Calculated properties

monoclinic La2C2Se (C2/c) was studied in HSE06, where its calculated band gap equals 0.00 eV.
orthorhombic Cu2CdGeSe2S2 (Pmn21) was studied in HSE06, where its calculated band gap equals 1.19 eV.
orthorhombic Lu2TiO5 (Cmcm) was studied in DD-r2SCANH with spin-orbit coupling, where its calculated band gap equals 5.71 eV.
monoclinic Ca2P2Se6 (P21/c) was studied in DD-r2SCANH with spin-orbit coupling, where its calculated band gap equals 3.55 eV.
pyrite-type CdSe2 (Pa-3) was studied in G0W0 with spin-orbit coupling, where its calculated band gap equals 1.61 eV.
Within r²SCAN, monoclinic CaNiSn (P21/c) is found to have a calculated band gap of 0.00 eV.
HgAs2O6 (P-31m) (start: HSE06) was studied in GW (G0W0@HSE06), where its calculated band gap equals 3.60 eV.
ceria (CeO2) (Fm-3m) was studied in HSE06, where its calculated band gap equals 3.52 eV. In the lab, it shows a band gap of 3.25 eV (fluorite, powder, diffuse reflectance).
Within r2SCANh, monoclinic ZrSnO4 (P2/c) is found to have a calculated band gap of 5.12 eV.
orthorhombic SrTiO3 (Amm2) was studied in DD-r2SCANH with spin-orbit coupling, where its calculated band gap equals 3.88 eV. In the lab, SrTiO3 (cubic perovskite, Pm-3m) shows a band gap of 3.3 eV (indirect, approximate).
tetragonal ordered MgTe0.8S0.2 (I-4) was studied in HSE06, where its calculated band gap equals 3.30 eV.
Within G0W0 with spin-orbit coupling, orthorhombic YSc2N3 (Immm) is found to have a calculated band gap of 1.13 eV.